{"formula": "Ca2MgSi2O7 (dicalcium magnesium disilicate)", "sg": "#113", "xc": "r2SCAN0", "formation energy [eV per atom]": -3.27, "measured": "formation enthalpy -902.3 kcal/mol (akermanite, single crystal, 298 K)"}
{"formula": "SrGa2S4 (strontium thiogallate)", "sg": "#70", "xc": "revPBE", "formation energy [eV per atom]": -1.14}
{"formula": "B2Nd3Ni13", "sg": "#191", "xc": "AM05", "formation energy [eV per atom]": -0.38}
{"formula": "AuIn2", "sg": "#225", "xc": "vdW-DF2", "formation energy [eV per atom]": -0.25, "measured": "formation enthalpy -18 kcal/mol (298.15 K)"}
{"formula": "chalcopyrite silver gallium telluride", "xc": "revTPSS", "formation energy [eV per atom]": -0.18, "measured": "formation enthalpy -0.3633 eV/atom"}
{"formula": "Heusler AlMn2V", "xc": "vdW-DF2", "formation energy [eV per atom]": -0.34}
{"formula": "1T-hafnium ditelluride", "sg": "#164", "xc": "MS2", "formation energy [eV per atom]": -0.83}
{"formula": "chalcopyrite copper gallium selenide", "sg": "#122", "xc": "PBE0", "formation energy [eV per atom]": -0.65, "measured": "formation enthalpy -316.6 kJ/mol"}
{"formula": "PbHfO3 (lead hafnate)", "sg": "#55", "xc": "r2SCAN, corrected for spin-orbit coupling", "formation energy [eV per atom]": -2.69}
{"formula": "S3SnZr", "sg": "#62", "xc": "HSE06+D3", "formation energy [eV per atom]": -1.27}
{"formula": "Sc5Ge3", "sg": "P63/mcm", "xc": "B3LYP", "formation energy [eV per atom]": -0.86}
{"formula": "ErPO4 (erbium orthophosphate)", "sg": "#141", "xc": "PBE+D3", "formation energy [eV per atom]": -3.10, "measured": "formation enthalpy -1985 kJ/mol (powder, 298 K, oxide-melt drop solution calorimetry)"}
{"formula": "tetragonal perovskite barium titanium oxide", "xc": "vdW-DF-cx", "formation energy [eV per atom]": -3.31, "measured": "formation enthalpy -1647 kJ/mol, or -3.414 eV/atom (298 K)"}
{"formula": "SrO2", "sg": "I4/mmm", "xc": "r2SCAN0", "formation energy [eV per atom]": -2.06, "measured": "formation enthalpy -640 kJ/mol, or -2.21 eV/atom (298 K)"}
{"formula": "chalcopyrite lithium indium telluride", "xc": "DFT-r2SCAN", "formation energy [eV per atom]": -0.78}
{"formula": "CoF2 (cobalt difluoride)", "sg": "#136", "xc": "r2SCANh", "formation energy [eV per atom]": -2.51, "measured": "formation enthalpy -159 kcal/mol (single crystal, 298 K)"}
{"formula": "AlC3Ta4 MAX phase", "xc": "r2SCAN-L", "formation energy [eV per atom]": -0.59}
{"formula": "CdCsDySe3", "sg": "#63", "xc": "optB88-vdW", "formation energy [eV per atom]": -1.43}
{"formula": "TlBiS2 (thallium bismuth sulfide)", "sg": "#166", "xc": "DFT-PBE", "formation energy [eV per atom]": -0.42}
{"formula": "L21 Ru2SiV", "xc": "DFT-r2SCAN", "formation energy [eV per atom]": -0.64}
{"formula": "Mg2Pb", "sg": "Fm-3m", "xc": "vdW-DF-cx", "formation energy [eV per atom]": -0.08, "measured": "formation enthalpy -52.7 kJ/mol (fluorite, 298 K)"}
{"formula": "AsSe2Tl", "sg": "#14", "xc": "optB86b-vdW", "formation energy [eV per atom]": -0.23}
{"formula": "tetragonal CsO2", "sg": "I4/mmm", "xc": "BLYP", "formation energy [eV per atom]": -0.90, "measured": "formation enthalpy -286.2 kJ/mol (single crystal, 298 K)"}
{"formula": "Ba2YInSe5", "sg": "Cmc21", "xc": "RPBE", "formation energy [eV per atom]": -1.60}
{"formula": "Al2Li3", "sg": "#166", "xc": "BEEF-vdW, with its ensemble's spread", "formation energy [eV per atom]": -0.18}
{"formula": "GdPd3", "sg": "#221", "xc": "r2SCAN+D3", "formation energy [eV per atom]": -0.87, "measured": "formation enthalpy -319 kJ/mol (powder, direct synthesis calorimetry)"}
{"formula": "LaOBr (lanthanum oxybromide)", "sg": "#129", "xc": "B3LYP", "remark": "it relaxed far from the starting structure", "formation energy [eV per atom]": -3.29}
{"formula": "CdI2-type manganese diiodide", "xc": "PBE+U", "formation energy [eV per atom]": -0.79, "measured": "formation enthalpy -59.3 kcal/mol (298 K)"}
{"formula": "wurtzite-derived N3PZn2", "xc": "r2SCANh", "formation energy [eV per atom]": -0.57}
{"formula": "rocksalt rubidium bromide", "sg": "#225", "xc": "BEEF-vdW, with its ensemble's spread", "formation energy [eV per atom]": -1.85, "measured": "formation enthalpy -389.2 kJ/mol (298 K)"}
{"formula": "NbF5 (niobium pentafluoride)", "sg": "#12", "xc": "DFT-PBE", "remark": "it relaxed far from the starting structure", "formation energy [eV per atom]": -3.12, "measured": "formation enthalpy -1813.8 kJ/mol, or -3.1331 eV/atom (298 K)"}
{"formula": "GeP4Rb4Se12", "sg": "#29", "xc": "r2SCAN0", "formation energy [eV per atom]": -0.71}